DFT results

When W2MoSi6 in C222 (+2.4% biaxial strain in the (100) plane) is calculated with revPBE, the volume is 14.3 Å³ per atom. When luzonite-type AlGa3As4 is calculated with DFT (PBE), the volume is 23.9 Å³ per atom. When Co2NiRuSi8 in Pmm2 is calculated with MACE-MPA-0 (machine-learned potential), the volume is 13.6 Å³ per atom. We ran r2SCAN meta-GGA on SnGeSe4 in P-421m and found that its volume is 25.8 Å³ per atom. Measurements on Al (Fm-3m) find a volume of 16.41 Å³/atom (diffraction). We ran DFT (PBE) on dhcp Al (starting from the P63/mmc structure) and found that its volume is 16.4 Å³ per atom. When CaZrCo4Si4 in C2/m is calculated with DFT (PBEsol), the volume is 13.7 Å³ per atom. In the lab, Ni2In3 (P-3m1) shows a volume of 17.65 Å³/atom (diffraction). We ran DFT (PBE) on Ni2In3 in P-3m1 and found that its volume is 18.3 Å³ per atom. In the lab, GeSe (Pnma) shows a volume of 22.57 Å³/atom (diffraction). When α-GeSe in Pnma is calculated with rev-vdW-DF2, the volume is 23.5 Å³ per atom.